Computed values

[DFT-r2SCAN] Ge2CO6 (C222): calculated bandgap energy = 4.17 eV
[DFT-PBE] CrW2CN2 (Amm2) (remark: doubtful: it includes the strain energy of another functional's geometry): ΔH_f = -0.28 eV atom⁻¹
[DFT-PBEsol] B2 TiPt (Pm-3m): cell volume per atom = 15.5 Å³ per atom [measured: volume 16.26 Å³/atom (diffraction)]
[rVV10] GaB3N2As2 (Pmm2) (remark: doubtful: the gap is so narrow that the bands may be inverted): m_h* (harmonic average over directions) = 0.355 m₀
[MACE-MPA-0 (machine-learned potential)] ZnTeO4 (Pnma): bulk modulus K = 48 GPa
[PET-MAD-S 1.6+D3(BJ) (machine-learned potential)] ordered ZnSe0.5Te0.5 (P-4m2), +1% uniaxial strain along [110]: cell volume per atom = 25.2 Å³ per atom
[DFT-PBE] Pt6CuSi (P4/mmm), at 1.5 GPa: electronic DOS in a window of about ±0.2 eV centered on the Fermi energy = 0.885 states/eV per atom
[DFT-PBEsol] CoNi3Sn4 (R3): calculated density = 9.448 g/cm³, avg. NN distance r_NN = 2.614 Å, a = 7.064 Å, lattice constant c = 8.662 Å, mean bond length between the Sn site and its 13 nearest neighbours = 2.872 Å
[DFT-PBE] ordered TiSi0.5Ge0.5 (P2/m), -3.6% uniaxial strain along [100]: a = 2.771 Å, cell parameter along the b axis = 3.837 Å, lattice constant c = 5.771 Å, calculated density = 5.389 g/cm³, avg. NN distance r_NN = 2.630 Å, shortest center-to-vertex distance in the Si coordination polyhedron = 2.609 Å
[WC] ordered In0.5Ga0.5N (Pmc2_1): calculated smallest valence-to-conduction band gap at the same k-point = 0.297 eV [measured: In0.5Ga0.5N (alloy, wurtzite, P63mc): band gap 1.75 eV (film, 295 K, optical absorption)]
[MACE-MPA-0 (machine-learned potential)] Zr4Ti2NbN7 (R-3m), +0.5% biaxial strain in the (0001) plane: energy relative to the unstrained structure = 0.677 meV/atom, average in-plane stress (tensile positive) = 1.917 GPa
[PBE0@PBE] Ge2SnS2Te (Imm2) (remark: doubtful: the step to a band edge, which was taken from another method's bands, may not hold here): calculated bandgap energy = 0.90 eV
[rev-vdW-DF2] MnPS3 (C2/m) (remark: not the ground state): ΔH_f = -0.45 eV atom⁻¹
[revTPSS] LaRu2BiO6 (R32): total magnetic moment per atom = 0.20 μB per atom
[DFT-PBEsol] CaCu5 (P6/mmm), +1.5% biaxial strain in the (0001) plane, other dimensions held: electronic DOS in a window of about ±0.2 eV centered on the Fermi energy = 0.425 states/eV per atom, average in-plane stress (tensile positive) = 2.894 GPa
[PBE+D3(BJ)] Ge2S2TeSe (P3m1): calculated density = 5.319 g/cm³, avg. NN distance r_NN = 2.547 Å, a = 3.493 Å, lattice constant c = 24.57 Å, mean bond length between the Ge site and its 6 nearest neighbours = 2.600 Å